{"formula": "CuPdSn2S6", "sg": "Cm, no. 8", "xc": "r2SCAN+rVV10", "mean distance from the Cu site to its 4 nearest neighbours [Å]": 2.348}
{"formula": "Ar", "sg": "P63/mmc", "case": "at 8 GPa", "xc": "GLLB-SC", "computed band gap [eV]": 14.77, "measured": "Ar (solid, Fm-3m) at ambient pressure: band gap = 14.3 eV (solid, not at room temperature)"}
{"formula": "C10H4Cl2N4S4", "sg": "P21/c", "xc": "rVV10", "density [g/cm³]": 1.825, "mean distance to the nearest neighbour [Å]": 1.347, "lattice constant a [Å]": 11.77, "lattice constant b [Å]": 5.558, "lattice constant c [Å]": 10.95, "β of the conventional cell [°]": 105.4}
{"formula": "W2MoS5Te", "sg": "P3m1, no. 156", "xc": "GFN1-xTB (tight binding)", "remark": "doubtful: it relaxed to a cell whose proportions differ from the given one's by over 8%", "hole mass (harmonic mean over directions) [m_e]": 1.130}
{"formula": "C7H10O5", "sg": "P1, no. 1", "xc": "r2SCAN+D3(BJ)", "remark": "doubtful", "volume [Å³ per atom]": 8.4, "measured": "volume = 8.71 Å³/atom (100 K, diffraction)"}
{"formula": "reidite (ZrSiO4)", "case": "(110) biaxial strain, ε = +0.75%", "xc": "CAM-B3LYP", "computed band gap [eV]": 9.33, "measured": "unstrained ZrSiO4 (I41/amd): band gap = 7.1 eV (estimate from synchrotron-excited luminescence spectra)"}
{"formula": "CdZn5S6", "sg": "R3, no. 146", "case": "uniaxial strain ε = +3% along [11-20]", "xc": "PBEsol", "hole mass (harmonic mean over directions) [m_e]": 0.419, "energy relative to the unstrained cell [meV/atom]": 4.552, "uniaxial stress, positive in tension [GPa]": 2.552}
{"formula": "HfAgCuAl", "sg": "F-43m", "xc": "r²SCAN", "elastic constant C44 [GPa]": 61.94, "Poisson's ratio (Hill average)": 0.376, "longitudinal speed of sound in a polycrystal [km/s]": 4.430, "transverse speed of sound in a polycrystal [km/s]": 1.975, "elastic Debye temperature [K]": 262.6}
{"formula": "Cs2MgClI3", "sg": "Immm, no. 71", "xc": "PET-OMat-S (machine-learned potential)", "bulk modulus [GPa]": 13}
{"formula": "VS", "sg": "P63mc, no. 186", "case": "↑↑↓↓", "xc": "r²SCAN", "density of states within about 0.4 eV of the Fermi level [states/eV per atom]": 0.519, "largest spin moment on one atom [μB]": 2.157}
{"formula": "La3Rh2InGa2", "sg": "Amm2, no. 38", "xc": "LDA", "formation energy [eV per atom]": -0.65}
{"formula": "β-PbO", "sg": "Pbcm", "case": "at 2 GPa", "xc": "r2SCAN+D3(BJ)", "volume [Å³ per atom]": 18.2, "measured": "PbO (Pbcm) at ambient pressure: volume = 19.08 Å³/atom (diffraction)"}
{"formula": "Sn2ZrPbO6", "sg": "P4mm, no. 99", "xc": "r²SCAN", "remark": "doubtful", "hole mass (harmonic mean over directions) [m_e]": 0.792}
{"formula": "Zr2W2N3", "sg": "C2/m, no. 12", "case": "+1.6% uniaxial deformation along [100], cell otherwise fixed", "xc": "PBEsol", "density of states within about 0.2 eV of the Fermi level [states/eV per atom]": 0.255, "energy relative to the unstrained cell [meV/atom]": 4.082, "uniaxial stress, positive in tension [GPa]": 6.594}
{"formula": "Sr2SnBr8", "sg": "C2/m", "xc": "PBEsol", "onset of strong absorption (10 per μm) [eV]": 2.665, "reflectance at 589 nm [%]": 15.02, "refractive index at 589 nm": 2.189, "extinction coefficient at 589 nm": 0.366, "refractive index at 193 nm": 2.167, "extinction coefficient at 193 nm": 1.268}
{"formula": "tetragonal InTe", "sg": "I4/mcm, no. 140", "case": "uniaxial strain ε = +0.8% along [001]", "xc": "r²SCAN", "lattice constant a [Å]": 8.579, "lattice constant c [Å]": 7.269, "density [g/cm³]": 6.019, "mean distance to the nearest neighbour [Å]": 3.034, "shortest distance from Te to its first shell of neighbours [Å]": 2.834, "longest distance from Te to its first shell of neighbours [Å]": 2.834, "measured": "unstrained InTe (TlSe type, tetragonal, I4/mcm): a = 8.437, c = 7.139 Å; unstrained InTe (tetragonal, I4/mcm): density = 6.29 g/cm³"}
{"formula": "YRuIn5", "sg": "P4/mmm, no. 123", "xc": "PBEsol", "volume [Å³ per atom]": 22.3}
{"formula": "SrHfS3", "sg": "I4/mcm, no. 140", "xc": "PBEsol", "electron effective mass [electron masses]": 0.33}
{"formula": "YPtP", "sg": "P-6m2", "xc": "HSE06", "volume [Å³ per atom]": 18.8}
{"formula": "Co3IrGe4", "sg": "C2/m", "xc": "HSE12s", "volume [Å³ per atom]": 13.6}
{"formula": "Ga2AlN2As", "sg": "Imm2, no. 44", "xc": "HSE06", "remark": "doubtful: it includes the strain energy of another functional's geometry", "formation energy [eV per atom]": -0.43}
{"formula": "Cd6S2Se3Te", "sg": "Pm, no. 6", "case": "+1.6% uniaxial deformation along [001], cell otherwise fixed", "xc": "r²SCAN", "hole mass (harmonic mean over directions) [m_e]": 0.302, "energy relative to the unstrained cell [meV/atom]": 1.485, "uniaxial stress, positive in tension [GPa]": 1.298}
{"formula": "ZrPo", "sg": "P63/mmc, no. 194", "xc": "r²SCAN", "remark": "doubtful", "mean Fermi velocity [10⁵ m/s]": 3.609}
{"formula": "PtZn7", "sg": "Fm-3m", "case": "+1% biaxial strain in the (110) plane", "xc": "r²SCAN", "remark": "doubtful: the k-mesh, or the interpolation on it, may be too coarse", "volume [Å³ per atom]": 14.2}